| crystal | space group | system | lab value | theory | remark | result |
|---|---|---|---|---|---|---|
| Mo2S2SeTe | - | atomically thin sheet, under an in-plane biaxial strain of +0.8% | - | r²SCAN | - | absorbed-to-incident intensity ratio I_abs/I_0 at 589 nm (free-standing film) 7.867 %; absorbed-to-incident intensity ratio I_abs/I_0 at 193 nm (free-standing film) 11.89 % |
| beta-Sn | - | +2.25% shear, axes [110] and [001] | - | mTASK | - | near-Fermi-level density of states (DOS, window half-width ≈ 0.2 eV) 0.401 states/eV per atom; mean Fermi velocity ⟨v_F⟩ 14.56 10⁵ m/s |
| Ba2CePuO6 | Fm-3m | - | - | PBEsol | - | lattice constant a 8.763 Å; calculated density 7.450 g/cc; mean nearest-neighbour (NN) spacing 2.355 Å |
| Pt2Pd5 | C2/m | - | - | EAM (force field) | - | min. optical phonon freq. at Γ (imag. as negative) 90.05 cm-1 |
| Cs2TcFCl5 | I4mm | - | - | PBEsol | without LO-TO splitting | maximum zone-center phonon frequency (no LO-TO splitting) 530 cm-1 |
| BaAgZn6 | P4/mmm | - | - | HSE06 | doubtful: it includes the strain energy of another functional's geometry | ΔE_f -0.06 eV atom⁻¹ |
| Y2ZrC3 | P-3m1 | - | - | r²SCAN | - | volume 15.2 Å3/atom |
| FeCo3Pt3 | Cm | - | - | MACE-MPA-0 (machine-learned potential) | - | bulk modulus K 220 GPa |
| VNbMoMn | P4_2/mmc | - | - | r²SCAN | doubtful: a missing or small moment may come from starting with too little spin, or none | near-Fermi-level density of states (DOS, window half-width ≈ 0.2 eV) 0.700 states/eV per atom |
| IF5 | Cmc2_1 | (001) biaxial strain, ε = +3% | unstrained IF5 (C2/c): volume = 15.91 Å³/atom (diffraction) | HSE06+D3 | - | volume 17.7 Å3/atom |
| SrCu2S4 | I41/a | - | - | PBEsol | - | reflectance at 589 nm 45.39 %; 589 nm refractive index 1.700; optical extinction coefficient at a wavelength of 589 nm 2.272; 193 nm refractive index 1.881; optical extinction coefficient at a wavelength of 193 nm 1.599 |
| Mg3BeN2O | P4/mmm | - | - | r²SCAN | - | lattice constant a 3.076 Å; unit-cell edge length c 7.558 Å; calculated density 2.923 g/cc; mean nearest-neighbour (NN) spacing 1.829 Å |